Computed values

Compound	Symmetry	Case	Functional	Mean atomic volume [A^3/atom]	experiment
delta-hafnium mononitride	-	-	PBEsol	11.4	volume 11.53 Å³/atom (diffraction)
BiMgO₅V	P2₁/c	biaxial ε_∥ = +0.8%, (001) plane	PBEsol	14.0	-
As₂In₄PSb	Pm	biaxial ε_∥ = +0.75%, (001) plane	MACE-MPA-0 (machine-learned potential)	30.7	-
CdO₃Zn₂	P3m1	-	PBE	13.6	-
indium(III) nitride	-	-	PET-OMAD-S+D3(BJ) (machine-learned potential)	15.2	volume 15.39 Å³/atom (diffraction)
WMoTe4	Cm	at 4 GPa	LDA	22.9	-
Co₃NiSi₈	I4/mmm	-0.75% uniaxial strain parallel to [110]	PBE	12.9	-
ruthenium metal	-	biaxial ε_∥ = +3%, (101̄0) plane	EAM (force field)	14.4	unstrained Ru (P63/mmc): volume 13.57 Å³/atom (diffraction)
CaZnO2	R-3m	R-3m order with 25% unlike pairs	SevenNet-0 (machine-learned potential)	12.0	-
AsLi₂O₁₂SbSr₆	R3̄	biaxial ε_∥ = -0.8%, (112̄0) plane	PET-OMat-S (machine-learned potential)	13.9	-
CN₂Ti₃	P3̄m1	biaxial ε_∥ = +1.5%, (112̄0) plane	PBE	10.0	-
cubic perovskite potassium niobium oxide	-	biaxial ε_∥ = +1%, (001) plane	PET-MAD-S 1.6+D3(BJ) (machine-learned potential)	12.9	unstrained KNbO3 (P4mm): volume 12.98 Å³/atom (diffraction)
AsSbSeTe2	C2/m	-	LDA	27.7	-
AlN₂Sc	R3̄m	+3% uniaxial strain parallel to [112̄0]	PET-OMat-S (machine-learned potential)	10.2	-
Cd₄SeTe₃	R3m	-	SevenNet-0 (machine-learned potential)	34.8	-
Cd₂SeTe₂Zn	Imm2	biaxial ε_∥ = +2%, (100) plane	r2SCAN	31.5	-